wurtzite magnesia [P6_3mc], +1.8% shear strain between [1-100] and [0001]
functional: GW (G0W0 from PBE)
computed smallest direct gap: 5.494 eV
experiment: unstrained MgO (Fm-3m): band gap = 7.8 eV

Bi4GeTe7 [P-3m1]
functional: rev-vdW-DF2
formation energy: -0.21 eV per atom
experiment: formation enthalpy = -231.7 kJ/mol (powder, 298 K, EMF of concentration cells)

TiPtSi [F-43m], +1% uniaxial strain along [001], other dimensions held
functional: GW (G0W0 from PBEsol)
computed smallest direct gap: 2.245 eV

alpha-lead monoxide [P4/nmm]
functional: DFT-LDA
elastic constant C33: 21.03 GPa
elastic constant C44: 17.72 GPa
Poisson's ratio (Hill average): 0.303